| formula | space group | system | experiment | theory | result |
|---|---|---|---|---|---|
| ordered In0.4Ga0.6P | R3m | - | - | DFT-PBEsol | lattice parameter along the a axis 3.965 Å; lattice parameter c 48.83 Å; ρ 4.448 g cm⁻³; nearest-neighbor distance averaged over all atoms 2.399 Å |
| F12IrMn3 | Im-3m | - | - | PBE+U | lattice parameter along the a axis 8.000 Å |
| Cl4FeMn | - | 2D sheet | - | DFT-PBEsol | lattice parameter along the a axis 3.531 Å; unit-cell parameter b 6.175 Å; nearest-neighbor distance averaged over all atoms 2.452 Å; geometric thickness (center to center of the outermost atoms) 2.775 Å |
| HfMoS4 | P-6m2 | - | - | PBE+D3(BJ) | lattice parameter along the a axis 3.324 Å; lattice parameter c 12.03 Å; ρ 5.811 g cm⁻³; nearest-neighbor distance averaged over all atoms 2.474 Å; shortest S–X distance (X in the first shell) 2.441 Å; largest S–ligand distance in the first coordination shell 2.507 Å |
| CsO4SiV | P63 | - | - | PBE+U | lattice parameter along the a axis 5.625 Å; lattice parameter c 9.330 Å |
| O2PbSn | Cmc21 | at 1 GPa | - | rev-vdW-DF2 | lattice parameter along the a axis 4.778 Å; unit-cell parameter b 5.091 Å; lattice parameter c 11.64 Å; ρ 8.394 g cm⁻³; nearest-neighbor distance averaged over all atoms 2.173 Å; mean Pb-site bond distance (CN = 2) 2.348 Å |
| Cd3Ga2Pt3 | Pmm2 | at 4 GPa | - | DFT-PBEsol | lattice parameter along the a axis 4.353 Å; unit-cell parameter b 5.702 Å; lattice parameter c 5.188 Å; ρ 13.69 g cm⁻³; nearest-neighbor distance averaged over all atoms 2.734 Å; shortest Cd–X distance (X in the first shell) 2.752 Å |
| Co3PtSi4 | Amm2 | - | - | DFT-PBEsol | lattice parameter along the a axis 3.431 Å; unit-cell parameter b 5.657 Å; lattice parameter c 9.690 Å; ρ 8.550 g cm⁻³; nearest-neighbor distance averaged over all atoms 2.336 Å; shortest Co–X distance (X in the first shell) 2.304 Å |
| Mo2Se7TeW2 | Cm | +0.75% biaxial strain in the (100) plane | - | r²SCAN+rVV10 | lattice parameter along the a axis 27.16 Å; unit-cell parameter b 3.358 Å; lattice parameter c 5.809 Å; ρ 7.956 g cm⁻³; nearest-neighbor distance averaged over all atoms 2.547 Å; shortest Se–X distance (X in the first shell) 2.522 Å |
| Br4CMg4 | I4/mmm | at 3 GPa | - | DFT-r2SCAN | lattice parameter along the a axis 4.688 Å; lattice parameter c 15.53 Å; ρ 4.174 g cm⁻³; nearest-neighbor distance averaged over all atoms 2.537 Å; shortest Br–X distance (X in the first shell) 2.835 Å; largest Br–ligand distance in the first coordination shell 2.850 Å |
| CoNiRuSi6 | P3m1 | - | - | DFT (LDA) | lattice parameter along the a axis 3.795 Å; lattice parameter c 9.459 Å; ρ 5.449 g cm⁻³; nearest-neighbor distance averaged over all atoms 2.298 Å |
| Ni4Si3Ge | Pm | -1.5% biaxial strain in the (001) plane | - | DFT-PBE | lattice parameter along the a axis 5.132 Å; unit-cell parameter b 3.358 Å; lattice parameter c 5.777 Å; ρ 6.533 g cm⁻³; nearest-neighbor distance averaged over all atoms 2.294 Å; shortest Si–X distance (X in the first shell) 2.272 Å |
| Al2GaInN4 | Pm | -0.75% uniaxial strain along [100] | - | DFT-PBEsol | lattice parameter along the a axis 5.214 Å; unit-cell parameter b 3.224 Å; lattice parameter c 5.626 Å; ρ 5.171 g cm⁻³; nearest-neighbor distance averaged over all atoms 1.923 Å; shortest N–X distance (X in the first shell) 1.860 Å |
| AsCCsY2 | P4mm | - | - | DFT-PBE | lattice parameter along the a axis 4.796 Å; lattice parameter c 7.624 Å; ρ 3.765 g cm⁻³; nearest-neighbor distance averaged over all atoms 2.741 Å; shortest Cs–X distance (X in the first shell) 3.432 Å; largest Cs–ligand distance in the first coordination shell 3.432 Å |
| N6Ti5Zr | C2/m | -3% biaxial strain in the (001) plane | - | DFT-PBE | lattice parameter along the a axis 15.36 Å; unit-cell parameter b 2.960 Å; lattice parameter c 5.381 Å; ρ 5.962 g cm⁻³; nearest-neighbor distance averaged over all atoms 2.085 Å; shortest N–X distance (X in the first shell) 2.057 Å |
| MoTaW6 | P2/m | +1% biaxial strain in the (001) plane | - | DFT-PBEsol | lattice parameter along the a axis 2.769 Å; unit-cell parameter b 4.522 Å; lattice parameter c 10.29 Å; ρ 17.85 g cm⁻³; nearest-neighbor distance averaged over all atoms 2.707 Å; shortest Ta–X distance (X in the first shell) 2.756 Å |
| zinc-blende Si0.5Ge0.5 | - | - | - | DFT-PBE | lattice parameter along the a axis 5.600 Å; ρ 3.810 g cm⁻³; nearest-neighbor distance averaged over all atoms 2.425 Å |
| Ni2GeSi | Pmc21 | +2.4% biaxial strain in the (001) plane | - | DFT-PBEsol | lattice parameter along the a axis 3.510 Å; unit-cell parameter b 5.763 Å; lattice parameter c 5.078 Å; ρ 7.052 g cm⁻³; nearest-neighbor distance averaged over all atoms 2.304 Å; shortest Ni–X distance (X in the first shell) 2.280 Å |
| Al2NiRu | P4/mmm | +1% biaxial strain in the (110) plane | - | DFT-PBEsol | lattice parameter along the a axis 2.977 Å; lattice parameter c 5.730 Å; ρ 6.991 g cm⁻³; nearest-neighbor distance averaged over all atoms 2.532 Å; shortest Al–X distance (X in the first shell) 2.531 Å; largest Al–ligand distance in the first coordination shell 2.977 Å |
| Zn2HfSnO6 | R3 | +1.2% biaxial strain in the (11-20) plane | - | DFT-PBEsol | lattice parameter along the a axis 5.306 Å; lattice parameter c 14.36 Å; ρ 7.543 g cm⁻³; nearest-neighbor distance averaged over all atoms 2.003 Å; shortest O–X distance (X in the first shell) 1.978 Å; largest O–ligand distance in the first coordination shell 2.360 Å |
| AlMnO3 | P-1 | +1.2% biaxial strain in the (001) plane | - | DFT-PBE | lattice parameter along the a axis 4.871 Å; unit-cell parameter b 5.006 Å; lattice parameter c 5.172 Å; ρ 4.402 g cm⁻³; nearest-neighbor distance averaged over all atoms 1.884 Å; shortest Mn–X distance (X in the first shell) 1.879 Å |
| Ag5InSnSb | Pmm2 | +3% biaxial strain in the (001) plane | - | DFT-PBEsol | lattice parameter along the a axis 4.985 Å; unit-cell parameter b 6.366 Å; lattice parameter c 4.990 Å; ρ 9.381 g cm⁻³; nearest-neighbor distance averaged over all atoms 2.882 Å; shortest Sn–X distance (X in the first shell) 2.890 Å |
| Mn3Na2O8W | C2/c | - | - | PBE+U | lattice parameter along the a axis 11.05 Å; unit-cell parameter b 6.283 Å; lattice parameter c 11.12 Å; angle β between the conventional lattice vectors a and c 108.2 degrees |
| ordered Ta0.5Nb0.5P | Imm2 | +0.8% biaxial strain in the (001) plane | - | DFT-PBE | lattice parameter along the a axis 3.358 Å; unit-cell parameter b 3.373 Å; lattice parameter c 11.35 Å; ρ 8.671 g cm⁻³; nearest-neighbor distance averaged over all atoms 2.542 Å; shortest P–X distance (X in the first shell) 2.541 Å |
| Ga6In2S3Se5 | P3m1 | -1.6% uniaxial strain along [11-20] | - | PBE+D3(BJ) | lattice parameter along the a axis 3.763 Å; lattice parameter c 31.99 Å; ρ 4.869 g cm⁻³; nearest-neighbor distance averaged over all atoms 2.463 Å; shortest S–X distance (X in the first shell) 2.384 Å; largest S–ligand distance in the first coordination shell 2.507 Å |
| HfN6Ti2W3 | P3m1 | - | - | DFT-r2SCAN | lattice parameter along the a axis 2.890 Å; lattice parameter c 16.96 Å; ρ 12.31 g cm⁻³; nearest-neighbor distance averaged over all atoms 2.174 Å; shortest W–X distance (X in the first shell) 2.191 Å; largest W–ligand distance in the first coordination shell 2.211 Å |
| NiCu2Zn | P4/mmm | -1% biaxial strain in the (001) plane | unstrained NiCu2Zn (P4/mmm): a = 3.635, c = 3.635 Å | DFT-PBEsol | lattice parameter along the a axis 3.507 Å; lattice parameter c 3.689 Å; ρ 9.194 g cm⁻³; nearest-neighbor distance averaged over all atoms 2.480 Å; shortest Cu–X distance (X in the first shell) 2.480 Å; largest Cu–ligand distance in the first coordination shell 2.545 Å |
| LiS2Sb | P3m1 | - | - | DFT-r2SCAN | lattice parameter along the a axis 4.572 Å; lattice parameter c 5.652 Å; ρ 3.129 g cm⁻³; nearest-neighbor distance averaged over all atoms 2.511 Å; minimum nearest-neighbour distance for Li 2.639 Å |
| ordered Hf0.5Ti0.5O2 | C2/m | -1.2% biaxial strain in the (001) plane | unstrained Hf0.5Ti0.5O2 (Pbcn): density 7.21 g/cm³ | DFT-PBEsol | lattice parameter along the a axis 10.62 Å; unit-cell parameter b 3.831 Å; lattice parameter c 7.779 Å; ρ 6.485 g cm⁻³; nearest-neighbor distance averaged over all atoms 1.957 Å; shortest Hf–X distance (X in the first shell) 1.993 Å |
| GaAlBN3 | P3m1 | - | - | DFT-PBE | lattice parameter along the a axis 2.995 Å; lattice parameter c 7.323 Å; ρ 4.365 g cm⁻³; nearest-neighbor distance averaged over all atoms 1.739 Å |
| GeO4Zr | P21/m | -2% uniaxial strain along [010] | - | DFT-PBE | lattice parameter along the a axis 5.624 Å; unit-cell parameter b 3.641 Å; lattice parameter c 7.035 Å; ρ 5.352 g cm⁻³; nearest-neighbor distance averaged over all atoms 1.860 Å; shortest Zr–X distance (X in the first shell) 1.930 Å |
| CsO12Os4Rb | I-4m2 | -3% biaxial strain in the (001) plane | - | DFT-PBEsol | lattice parameter along the a axis 6.942 Å; lattice parameter c 10.35 Å; ρ 7.801 g cm⁻³; nearest-neighbor distance averaged over all atoms 2.005 Å; shortest O–X distance (X in the first shell) 1.844 Å; (001) out-of-plane strain 2.355 % |